Computed values

At the DFT (r2SCAN) level, Ti₃Fe₄Zn (Im3̄m, #229) shows a density of 6.69 g/cm³, an energy above competing phases of 104 meV/atom, a cohesive energy of 4.40 eV/atom and a states at Fermi level of 0.56 per eV per atom. According to hybrid DFT (HSE06), zinc-blende SrO (F-43m) has a volume of 21.7 Å³ per atom. Measurements on SrO (Fm-3m) find a volume of 17.19 Å³/atom (298 K, diffraction). According to hybrid DFT (HSE06), LiAlPo₂ (P4̄m2, #115) has a calculated band gap of 1.28 eV. At the r2SCAN+rVV10 level, Hg₃CdSe (P4/nmm, #129) shows a least plasma energy over polarisations of 2.22 eV, a share of sunlight that a flat surface absorbs of 53 %, a plasmonic quality −ε1/ε2 at 633 nm of 0.00 and a reflectance at 633 nm of 34 %. According to DFT (r2SCAN), BaMgB₂O₅ (C2, #5) has a calculated band gap of 5.03 eV. At the r2SCAN+rVV10, averaged at 300 K level, Ag₂InAlTe₄ (I4̄, #82) shows a mean hole mass of 0.61 mₑ. At the r2SCAN+rVV10 level, TiAuCd₃ (P4/nmm, #129) shows a density of 10.03 g/cm³, an energy above competing phases of 13 meV/atom, a cohesive energy of 2.72 eV/atom and a states at Fermi level of 0.41 per eV per atom. According to r2SCAN+rVV10, LiBiS₂ (C2/m, #12) (remark: without LO-TO splitting) has a top optical phonon of 288 cm⁻¹. At the hybrid DFT (HSE06) level, SrZn₃Te₄ (I4̄2m, #121) shows an energy of formation of -0.80 eV per atom. According to DFT (r2SCAN), YPd₂Ga₃ (P6/mmm, #191) (wavelength: 633, thickness: 10) has a chroma C* of 9, a share of sunlight that a flat surface absorbs of 39 %, a transmittance of daylight through a film 10 nm thick of 29 %, a width of the hyperbolic range of photon energy of 0.00 eV, a contrast of the reflectance between polarisations at 633 nm of 0 points and a mean absorption of a small sphere in water from 400 to 700 nm of 20.8 μm² per μm³. At the hybrid DFT (HSE06) level, CaZnGeO₄ (I4̄, #82) shows a calculated least direct gap of 4.80 eV. According to hybrid DFT (HSE06), Ag₂SrSiS₄ (I4̄2m, #121) has a calculated band gap of 1.74 eV. Experimentally, Ag2SrSiS4 (I-42m) has a band gap of 2.08 eV (tetragonal). According to hybrid DFT (HSE06), LiCdInO3 (Imm2) has a calculated least direct gap of 2.96 eV. According to DFT (PBE), CeCu₂In (Fm3̄m, #225) has a volume of 19.3 Å³ per atom. In experiments on it, the volume is 19.57 Å³/atom (diffraction). At the hybrid DFT (HSE06) level, Sr₂SnGeO₆ (I4/m, #87) shows a calculated least direct gap of 2.99 eV. According to HSE06+D3, K2CaGe2Te2O12 (C2/m) has an energy of formation of -1.60 eV per atom.